{"compound": "Ni₂GeSi", "space_group": "Pmc2₁, no. 26", "system": "-1.5% biaxial strain in the (100) plane, other dimensions held", "method": "RPBE", "calculated band gap [eV]": 0.00}
{"compound": "scandium indium aluminum nitride (Sc₂InAlN₄)", "space_group": "Pmmm, no. 47", "system": "at 20 GPa", "method": "HSE", "calculated band gap [eV]": 1.91}
{"compound": "strontium magnesium oxide (SrMgO₂)", "space_group": "Pnma, no. 62", "method": "GGA-PBEsol", "calculated band gap [eV]": 3.02}
{"compound": "Ga₄Sb₃Bi", "space_group": "P-43m, no. 215", "method": "HSE", "calculated band gap [eV]": 0.00}
{"compound": "tungsten sulfide (WS₂)", "space_group": "P6₃/mmc, no. 194", "system": "+1% uniaxial strain along [11-20]", "method": "HSE", "calculated band gap [eV]": 1.42, "lab value": "unstrained WS2 (2H, P63/mmc): band gap 1.35 eV"}
{"compound": "corundum (Al₂O₃)", "method": "HSE", "calculated band gap [eV]": 7.69, "lab value": "band gap 9.0 eV (α (corundum), approximate value)"}
{"compound": "calcium cadmium zinc oxide (CaCd₂ZnO₄)", "space_group": "Pm, no. 6", "method": "HSE06@PBE", "calculated band gap [eV]": 2.01}
{"compound": "tungsten molybdenum oxide (W₃MoO₁₂)", "space_group": "I4mm, no. 107", "system": "-2.4% uniaxial strain along [110]", "method": "HSE06@PBE", "calculated band gap [eV]": 1.97}